Simulation summary

formula  space group  theory  volume [Å³/atom]  expt.
C49 ZrSi2  -  r2SCAN+D4  16.6  volume = 16.79 Å³/atom (diffraction)
CaC2-type LuC2  I4/mmm  PBE0  12.8  -
ThCr2Si2-type BaPd2As2  -  HSE06+D3  19.7  -
Be  P6_3/mmc, no. 194  AM05  7.9  volume = 8.11 Å³/atom (diffraction)
InBr3  C2/m, no. 12  PET-OMat (a learned potential that was trained on PBE), at its own relaxed structure and not DFT's  37.7  volume = 30.33 Å³/atom (diffraction)
YAP (YAlO3)  -  revPBE+D3  10.2  YAlO3 (P63/mmc): volume = 12.34 Å³/atom (diffraction)
clathrate-I Ba4Cu3Ge20  -  r2SCAN+D3  22.2  volume = 22.53 Å³/atom (diffraction)
karrooite (MgTi2O5)  Cmcm, no. 63  RPBE  11.9  volume = 11.37 Å³/atom (diffraction)